Simulation summary

rhombohedral F3O4PSn3 [R3], (0001) biaxial strain, ε = +0.5%
functional: LDA
volume: 16.1 Å³/atom
measured: unstrained F3O4PSn3 (R3): volume = 17.34 Å³/atom (diffraction)

Pb5ZnS4Se2 [C2/m]
functional: SevenNet-l3i5 (machine-learned potential)
volume: 27.1 Å³/atom

monoclinic LuO8ScTa2 [P2], +0.75% [001] uniaxial strain
functional: PBE
longest distance from Lu to its first shell of neighbours: 2.295 Å
mean transverse strain: -0.232 %

monoclinic GeSi5W3 [Cm], +1.5% [001]/[010] shear strain
functional: PET-MAD-S 1.6 (machine-learned potential)
energy relative to the unstrained cell: 1.876 meV/atom
shear stress: 3.024 GPa

trigonal Ga2S2Se [P-3m1]
functional: SevenNet-l3i5 (machine-learned potential)
remark: doubtful: it includes the strain energy of another functional's geometry
formation energy: -0.45 eV/atom

monoclinic MgO4SiZn [C2/m]
functional: r2SCAN
lattice constant a: 10.28 Å
lattice constant b: 5.944 Å
lattice constant c: 4.807 Å
density: 4.112 g/cm³
mean distance to the nearest neighbour: 1.770 Å
β of the conventional cell: 90.01 °

ZnCd3O4 [P-43m], +0.75% uniaxial strain along [001]
functional: PBE
volume: 15.8 Å³/atom

cubic AuBiI6K2 [Fm-3m]
functional: PW91
calculated band gap: 0.00 eV